{"formula": "CrSe", "sg": "I4/mmm, #139", "xc": "HSE", "calculated minimum direct band gap [eV]": 2.28, "calculated band gap including spin-orbit coupling [eV]": 0.93}
{"formula": "Y2ZrGeSe6", "sg": "P2/c", "xc": "HSE06+D3", "calculated minimum direct band gap [eV]": 1.07, "ρ [g/cm^3]": 5.20}
{"formula": "CaLaThB3N6", "sg": "P-1, #2", "xc": "HSE", "calculated minimum direct band gap [eV]": 3.42}
{"formula": "XeBr2", "sg": "Pmma, #51", "case": "spin-unpolarized", "xc": "r2SCAN+rVV10", "calculated minimum direct band gap [eV]": 1.66}
{"formula": "Ba2MnAuTe2F3", "sg": "C2/m, #12", "xc": "HSE", "calculated minimum direct band gap [eV]": 1.90}
{"formula": "PdO2", "sg": "P-3m1, #164", "xc": "r²SCAN", "calculated minimum direct band gap [eV]": 1.78}
{"formula": "SrZn2MoN4", "sg": "P3_121, #152", "xc": "r²SCAN", "calculated minimum direct band gap [eV]": 2.11}
{"formula": "Sr7P2O4", "sg": "I4/mmm, #139", "xc": "r²SCAN", "calculated minimum direct band gap [eV]": 2.16}
{"formula": "MgTe", "sg": "I-43m, #217", "observed": "MgTe (F-43m): band gap = 3.67 eV (2 K)", "xc": "r2SCAN+rVV10", "calculated minimum direct band gap [eV]": 3.32}
{"formula": "Sc2Br3", "sg": "C2/m, #12", "xc": "HSE", "calculated minimum direct band gap [eV]": 1.26}
{"formula": "Sn3S4", "sg": "C2/m", "xc": "HSE", "calculated minimum direct band gap [eV]": 0.74, "calculated band gap including spin-orbit coupling [eV]": 0.74}
{"formula": "Fe(SCN)2", "sg": "C2/m, #12", "xc": "HSE", "calculated minimum direct band gap [eV]": 3.35}
{"formula": "LiGaS2", "sg": "I-42d, #122", "observed": "LiGaS2 (Pna21): optical gap = 4.02 eV (at 80 K, from a Tauc plot of absorption, on a single crystal), density = 2.94 g/cm³ (calculated X-ray density); LiGaS2 (orthorhombic Pna21): band gap = 4.15 eV (single crystal, optical absorption)", "xc": "r2SCANh", "calculated minimum direct band gap [eV]": 4.30, "calculated band gap including spin-orbit coupling [eV]": 4.29, "ρ [g/cm^3]": 2.93, "formation energy with respect to competing phases [meV atom⁻¹]": -105}
{"formula": "Cs2NaInBi2", "sg": "Ibam", "xc": "HSEsol", "calculated minimum direct band gap [eV]": 0.84, "calculated band gap including spin-orbit coupling [eV]": 0.16, "ρ [g/cm^3]": 5.67}
{"formula": "Ga3AlN4", "sg": "P63mc", "observed": "Ga3AlN4 (alloy, P63mc): band gap = 3.95 eV (film, 106 nm, 300 K, spectroscopic ellipsometry)", "xc": "HSE", "calculated minimum direct band gap [eV]": 3.81, "ρ [g/cm^3]": 5.45, "formation energy with respect to competing phases [meV atom⁻¹]": 2}
{"formula": "MgHfS2", "sg": "P63/mmc", "xc": "HSE", "calculated minimum direct band gap [eV]": 1.48}